Calculated properties

HSE06 hybrid DFT gives Cu2ZnSnSe4 (space group I-42m) (-0.8% uniaxial strain along [110]) a theoretical smallest direct gap of 0.702 eV, an energy relative to the unstrained cell of 0.394 meV/atom and a uniaxial stress, positive in tension of -0.660 GPa. Measurements on unstrained Cu2ZnSnSe4 (tetragonal (kesterite or stannite), I-4) find a band gap of 0.93 eV (300 K, spectroscopic ellipsometry).
HSE06 hybrid DFT predicts that Ag3TaSSe3 (space group R3m) has a theoretical smallest direct gap of 3.032 eV and a hole mass (harmonic mean over directions) of 0.667 m_e.
LMBJ gives spinel cadmium indate a theoretical smallest direct gap of 3.311 eV.
GW (G₀W₀@PBEsol) gives monoclinic Ca5SrO6 (space group C2/m, No. 12) a theoretical smallest direct gap of 6.015 eV.
LAK gives cadmium tin phosphide chalcopyrite a theoretical smallest direct gap of 1.257 eV. In the lab, it shows a band gap of 1.17 eV (chalcopyrite, 298 K, direct).
HSE06 hybrid DFT gives tetragonal Bi2Ca2Sr2S (space group I4/mmm, No. 139) (-4.5% strain along [001], no Poisson relaxation) a theoretical smallest direct gap of 1.115 eV, an energy relative to the unstrained cell of 20.72 meV/atom and a uniaxial stress, positive in tension of -4.648 GPa.
evGW0@r2SCAN gives cubic cadmium oxide (space group Pm-3n, No. 223) a theoretical smallest direct gap of 0.836 eV. In the lab, CdO (rocksalt, Fm-3m) shows a smallest direct gap of 2.3 eV (optical band gap).
rSCAN predicts that RbLiCdSe2 (space group I-4m2) has a theoretical smallest direct gap of 1.996 eV.
GGA-PBEsol predicts that orthorhombic AlInAsSb (space group Pmm2, No. 25) (under biaxial strain of -1.2% in the (100) plane) has a theoretical smallest direct gap of 0.384 eV.
WC gives tetragonal ZnSr3N2O (space group P4/mmm, No. 123) a theoretical smallest direct gap of 1.006 eV.
HSE06+D3(BJ) predicts that monoclinic titanium triselenide (space group P21/m, No. 11) (strained +2.4% in shear between [010] and [100]) has a theoretical smallest direct gap of 0.671 eV.
HISS gives monoclinic AlLaSeS (space group Pm, No. 6) (under biaxial strain of -1.6% in the (001) plane) a theoretical smallest direct gap of 1.663 eV, an energy relative to the unstrained cell of 5.107 meV/atom and a mean in-plane stress, positive in tension of -2.182 GPa.
SCAN0 gives tetragonal strontium carbide (under biaxial strain of -1.5% in the (001) plane) a theoretical smallest direct gap of 4.654 eV.
MGGAC gives Mg2TiO4 (space group P-3m1) (+1.5% shear strain between [1-100] and [0001]) a theoretical smallest direct gap of 5.170 eV.
r2SCAN meta-GGA predicts that orthorhombic InCs3P2 (space group Ibam, No. 72) has a theoretical smallest direct gap of 0.996 eV.
TASK predicts that trigonal Hf2N2Se (space group P-3m1, No. 164) has a theoretical smallest direct gap of 2.630 eV.